V3Pt (Pm-3m): calculated and measured properties

Lattice constant a. Calculations give 3.792 Å with DFT-PBEsol and 3.811 Å with DFT-r2SCAN. Measurements give 3.918 Å (diffraction).

Volume. Calculations give 13.53 Å³/atom with PET-OMAD-S (machine-learned potential), 13.82 Å³/atom with rMS-RPBEl, 14.08 Å³/atom with SevenNet-l3i5 (machine-learned potential), 13.84 Å³/atom with DFT-r2SCAN, 13.63 Å³/atom with DFT-PBEsol, 14.04 Å³/atom with DFT-PBE and 13.27 Å³/atom with DFT (LDA). In the lab it is 15.04 Å³/atom (diffraction).